Simulation summary

PBEsol gives CaMn₂O₃ [Cmmm] a net magnetization of 1.10 μ_B/atom.
HSE06 predicts that rhombohedral lanthanum gallium oxide has a calculated bandgap of 5.55 eV. In the lab, LaGaO3 (Pnma) shows a band gap of 4.4 eV.
rVV10 gives Zn₂HgP₆F₆ [C2/m] a formation enthalpy of -1.22 eV atom⁻¹.
r2SCAN predicts that γ-tellurium(IV) oxide [P2₁2₁2₁] (uniaxial strain ∥ [001]: +2%) has a mean atomic volume of 15.8 Å3/atom. Experiment gives unstrained TeO2 (P212121) a volume of 15.23 Å³/atom (diffraction).
r2SCAN predicts that Fe₉Mo₃Co₂ [Amm2] (under 10 GPa pressure) (remark: doubtful) has a density of electronic states g(E) within roughly 0.4 eV on either side of the Fermi level of 0.614 states/eV per atom, a spin polarisation of the electronic states near the Fermi level of 5.85 % and a largest local magnetic moment (spin contribution) of 3.003 μ_B.
r2SCAN predicts that B-Ta2O5 [C2/c] has a direction-averaged hole mass m_h (harmonic mean) of 3.908 m_e.
rev-vdW-DF2 gives GeSb₄S₇ [P3̄m1] a bulk modulus K of 39 GPa.
PET-OMat-S (machine-learned potential) predicts that SrZn₅ [F4̄3m] has a mean atomic volume of 19.6 Å3/atom. Experimentally, SrZn5 (Pnma) has a volume of 19.59 Å³/atom (diffraction).